DFT-LDA run on Cs2AsF5 (I4mm) finished: bulk modulus B_0 = 22 GPa
hybrid DFT (HSE06) run on monoclinic Mg8SeSTe6 (Pm), -1% uniaxial strain parallel to [010] finished: calculated smallest valence-to-conduction band gap at the same k-point = 3.253 eV, energy relative to the unstrained structure = 0.395 meV per atom, uniaxial stress σ (positive in tension) = -0.410 GPa
GFN1-xTB (tight binding) run on hexagonal BN (P-6m2), at 1.5 GPa finished: volume per atom = 8.5 Å^3/atom; vs measured: BN (F-43m) at ambient pressure: volume = 5.91 Å³/atom (diffraction)
hybrid DFT (HSE06) run on trigonal In2GaAs2Sb (P3m1), +1.6% uniaxial strain parallel to [0001] finished: calculated band gap E_g = 0.00 eV
hybrid DFT (HSE06) run on tetragonal BaMgAl (I4/mmm), +1% uniaxial strain parallel to [110] finished: electronic density of states near the Fermi level (within about 0.2 eV) = 0.568 states/eV per atom, energy relative to the unstrained structure = 0.519 meV per atom, uniaxial stress σ (positive in tension) = 0.439 GPa
PBEsol+D3(BJ) run on In3AlAs2SbP (Cm) (remark: doubtful: the gap is so narrow that the bands may be inverted) finished: average electron effective mass = 0.04 m₀
HSE12s run on tetragonal HfTiNbN3 (I4mm) finished: volume per atom = 10.5 Å^3/atom
BEEF-vdW run on orthorhombic NbB2 (Pmmn) finished: volume per atom = 10.6 Å^3/atom
PET-OMAD-S (machine-learned potential) run on tetragonal Hf2WCu (P4/mmm) (remark: without LO-TO splitting) finished: highest optical phonon frequency at Γ = 166 1/cm
DFT-LDA run on tetragonal NaYF4 (P4/mmm) finished: calculated smallest valence-to-conduction band gap at the same k-point = 7.221 eV
DFT (r2SCAN) run on tetragonal HfNb2N (P4/nmm), (001) in-plane biaxial strain of +3% finished: lowest zone-centre optic mode frequency (negative when imaginary) = 76.23 1/cm
DFT (r2SCAN) run on hexagonal YSF (P63mc) finished: ΔE_f = -3.27 eV per atom